DFT results

- β-Ga2O3 (space group C2/m), -1.2% biaxial strain in the (100) plane: optB86b-vdW calculated energy band gap 2.44 eV [lab value: unstrained Ga2O3 (monoclinic, C2/m): band gap = 4.9 eV]
- CsKTe (space group P42/mmc): PBEsol electron effective mass m* 0.31 m_e
- TlGaF₄ (space group P4/mmm, tetragonal): r2SCAN formation energy -2.61 eV per atom
- RhB (space group Immm): PBEsol volume per atom 10.5 Å^3/atom
- Mg₄AuAl (space group I422, tetragonal): PET-OMAD-S (machine-learned potential) volume per atom 20.1 Å^3/atom
- Sr2SnSiGe (space group Pm): PET-MAD-S 1.6 (machine-learned potential) volume per atom 27.7 Å^3/atom
- Sc2HfN2 (space group Immm): PBEsol volume per atom 13.6 Å^3/atom
- Co3Pt6Ni2Pd (space group P-1): EAM (force field) G_H 65.58 GPa, Young's modulus (Voigt–Reuss–Hill average) 180.1 GPa, highest zone-center phonon frequency of the computed cell 239.9 cm⁻¹, Hill-averaged Poisson ratio 0.373, longitudinal wave velocity of the polycrystalline aggregate 4.435 km s⁻¹, S-wave velocity of the polycrystalline material 1.994 km s⁻¹
- half-Heusler MgCuSn: r2SCAN+SOC formation energy -0.19 eV per atom
- LaAuZn₂Si (space group Imm2, orthorhombic): optB88-vdW (remark: doubtful: it includes the strain energy of another functional's geometry) formation energy -0.54 eV per atom
- Mg3La (space group Pm-3m): PET-OMat-S (machine-learned potential) volume per atom 28.1 Å^3/atom [lab value: Mg3La (Fm-3m): volume = 26.29 Å³/atom (diffraction)]
- Pd₃Au (space group Cmmm, orthorhombic): r2SCAN density of electronic states g(E) within roughly 0.2 eV on either side of the Fermi level 1.375 states/eV per atom, ħω_p (directional average) 6.184 eV, mean ρ_0 × λ over crystal directions 6.204 10⁻¹⁶ Ω m²